Task: estimate the r²SCAN result for cleavage through a sheet of interstitial H in the (111) plane of CoSi2 (Fm-3m) (fluorite-type structure, 2.05 H per nm² or 1 per 4 primitive cells of the plane, neutral cell, cut between atomic planes 1.53 Å apart, with Si outermost on both sides, with H on the relaxed surface after cleaving).
Answer: electron work function (of the face with H) 5.03 eV

Task: estimate the LDA on rescaled PBEsol geometries result for the (7 1̄ 1) face of Ni (Fm3̄m) (vicinal to (100), no surface reconstruction) (remark: not checked against measurements).
Answer: electron work function 5.21 eV

Q: What does r²SCAN give for (0001) cleavage through a layer of substitutional Cu on Ru sites in Ru (P6₃/mmc) (after cleavage and relaxation with Cu left on the surface, electrically neutral slab, plane-to-plane distance 2.13 Å where cut, Cu areal density in the plane 15.79 atoms/nm² or 1 per primitive mesh)?
A: The electron work function (of the face with Cu) is 4.51 eV.

Task: estimate the RPBE result for Al(111) with Pt in a quarter of its top layer (remark: the added element's arrangement is assumed).
Answer: electron work function 3.97 eV

When the (110) surface of Rh (Fm-3m) is measured, the work function is 4.8 eV ((110) face).
Task: estimate the LDA on rescaled PBEsol geometries result for the (110) Rh surface (Fm3̄m) (assuming the surface does not reconstruct) (remark: not checked against measurements).
Answer: electron work function 4.96 eV

Q: What does r²SCAN give for (100) cleavage through a layer of substitutional Cr on Ti sites in NTi (Fm3̄m) (1 Cr per 4 primitive 2D cells (2.79 nm⁻²), neutral cell, 2.12 Å interlayer gap at the cut, mixed Ti/N termination on both sides, Cr at the relaxed free surface after fracture)?
A: The electron work function (of the face with Cr) is 3.19 eV.

Task: estimate the r²SCAN result for the (110) NTa surface (Fm3̄m) (15.5 Å slab, relaxed in the 1×1 cell, a cut that shares one atomic plane's atoms between the two sides, with N outermost on one side and Ta on the other) (remark: in r2SCAN the structure is unstable, or nearly so, even before it's strained; may depend on the slab's thickness; r2SCAN probably overstates the clean faces' magnetism; the clean faces are a reconstruction, which may need heat to form; the slab may have begun to change phase, so it may depend on the thickness; the slab has begun to turn into another phase).
Answer: electron work function (on the side cut with N outermost) 6.64 eV and electron work function (on the side cut with Ta outermost) 3.67 eV

When Mg (phase not stated) is measured, the work function is 3.66 eV (polycrystal or average over low-index faces).
Task: estimate the r²SCAN result for the (112̄0) Mg surface (P6₃/mmc) (surface relaxed with 1×1 periodicity, 15.9 Å slab terminated at a 1.59 Å interplanar gap).
Answer: electron work function 3.49 eV